In the lab, CeVO4 (I41/amd) shows a = 7.377, c = 6.485 Å (zircon, powder x-ray diffraction). With RPBE, we obtain for wakefieldite (cerium orthovanadate) an a-axis lattice constant of 7.503 angstrom and a c lattice constant of 6.514 angstrom.
Experimentally, CeAl2 (Fd-3m) has a = 8.06 Å (C15 (Cu2Mg type), diffraction). Calculations on CeAl2 (Fd-3m) with RPBE yield an a-axis lattice constant of 8.026 angstrom.